crystal; space group; system; theory; remark; result; expt.
ZrO2; P42/nmc; at 5 GPa; GGA-PBEsol; -; "lowest ω_opt(Γ) (< 0 if imaginary) 142.7 cm^-1; average lattice thermal conductivity at 300 K 7.863 W m-1 K-1; lattice thermal conductivity κ⊥ (normal to c) at 300 K 8.769 W m-1 K-1; c-axis lattice thermal conductivity at 300 K 6.050 W m-1 K-1; mean κ_lat of the monoisotopic crystal at T = 300 K 7.904 W m-1 K-1"; "ZrO2 (P42/nmc) at ambient pressure: thermal conductivity 2.3 W/(m K) (TZP ceramic); ZrO2 (tetragonal (Y-TZP), P42/nmc) at ambient pressure: thermal conductivity 3 W/(m K) (ceramic, yttria-stabilised); ZrO2 (tetragonal, P42/nmc) at ambient pressure: thermal conductivity 2.5 W/(m K) (ceramic, 293 K, Y2O3-stabilised (Y-TZP))"
hexagonal CRuZr2; No. 194; -; PET-OMat-S (machine-learned potential); without LO-TO splitting; ω_max(Γ) 511 cm^-1; -
Ba2AsCl; R-3m; on the lattice of Ba2PCl; GGA-PBEsol; -; calculated minimum direct band gap 0.861 eV; -
NbMoRhAl; P4mm; -; r²SCAN; -; "(ρλ)_ab 8.797 10⁻¹⁶ Ω m²; product of resistivity and electron mean free path along the c direction 14.90 10⁻¹⁶ Ω m²"; -
tetragonal Mo2Ti; No. 139; -; GGA-PBEsol; -; "single-crystal elastic constant C13 127.8 GPa; single-crystal elastic constant C33 344.1 GPa; single-crystal elastic constant C44 73.20 GPa; direction-averaged Drude plasma frequency 6.375 eV; ħω_p,ab 7.105 eV; free-carrier plasma energy in the c direction 4.579 eV"; -
zinc-blende CdSe; F-43m; +0.8% biaxial strain in the (111) plane; PBEsol+D3(BJ); -; mh* (harmonic average over directions) 0.136 m_e; unstrained CdSe (P63mc): hole mass 0.6 m_e
B2 BePd; -; -; GGA-PBEsol; -; "DOS near EF (about ±0.2 eV) 0.402 states/eV per atom; average vF 6.021 10⁵ m/s; Voigt–Reuss–Hill shear modulus 71.88 GPa; Hill Young's modulus EH 191.8 GPa; single-crystal elastic constant C11 261.7 GPa; single-crystal elastic constant C12 158.3 GPa"; -
trigonal CN2Ta2W; No. 156; -; DFT-LDA; -; DOS near EF (about ±0.2 eV) 0.123 states/eV per atom; -
orthorhombic Al3Mg5; No. 38; -; GGA-PBEsol; -; "density 2.130 g/cm³; mean nearest-neighbour distance 2.983 angstrom; cell length a 4.989 angstrom; lattice constant b 6.029 angstrom; lattice constant c 10.50 angstrom; Mg–neighbour distance averaged over the 12 closest atoms 3.037 angstrom"; -
SrAlSi; P-6m2; -; PBE+D3(BJ); -; E_form -0.41 eV/atom; -
cubic AgCd; No. 221; -2.4% uniaxial strain along [111]; DFT-LDA; doubtful; energy difference ΔE with respect to the unstrained lattice 6.848 meV/atom; -
wurtzite BP; -; -; PET-MAD-S 1.6 (machine-learned potential); -; E_form -0.47 eV/atom; BP (cubic, F-43m): formation enthalpy -29 kcal/mol (295 K, from violet phosphorus)
hcp Y; -; -0.75% biaxial strain in the (11-20) plane; PBEsol+SOC; -; "DOS near EF (about ±0.2 eV) 1.922 states/eV per atom; average vF 2.628 10⁵ m/s"; -
trigonal ordered Sn0.25Si0.75; No. 156; +2% biaxial strain in the (0001) plane, other dimensions held; HSE; -; calculated energy gap 0.52 eV; -
trigonal As2CdO6; No. 162; +2.25% uniaxial strain along [0001]; HSE06@PBE; -; calculated energy gap 3.86 eV; -
cubic NbV; No. 221; -; BLYP; -; atomic volume 16.5 A^3/atom; -
vacancy-ordered double perovskite Cl6Rb2Sn; -; -; r²SCAN; -; atomic volume 29.1 A^3/atom; volume 28.94 Å³/atom (diffraction)
rhombohedral B4C3; No. 166; -; r2SCAN+D3(BJ); -; calculated minimum direct band gap 2.818 eV; -
4H-Ag; P63/mmc; at 5 GPa; EAM (force field); -; atomic volume 16.4 A^3/atom; Ag (P63/mmc) at ambient pressure: volume 18.04 Å³/atom (diffraction)
CuAl; P-6m2; -; optB88-vdW; -; atomic volume 14.0 A^3/atom; CuAl (C2/m): volume 14.03 Å³/atom (diffraction)
trigonal ordered Ga0.5Al0.5N; No. 156; -1% biaxial strain in the (11-20) plane; HSE06@PBE; -; calculated minimum direct band gap 4.286 eV; -
tetragonal ordered TiTa0.5Nb0.5C2; No. 123; -; optB88-vdW; -; DOS near EF (about ±0.2 eV) 0.311 states/eV per atom; -
hexagonal P2Sc; No. 191; -; SCAN; -; "DOS near EF (about ±0.2 eV) 0.433 states/eV per atom; average vF 8.766 10⁵ m/s"; -
tetragonal ordered Sn0.5Ge0.25Si0.25; No. 115; -; r²SCAN; -; E_form 0.09 eV/atom; -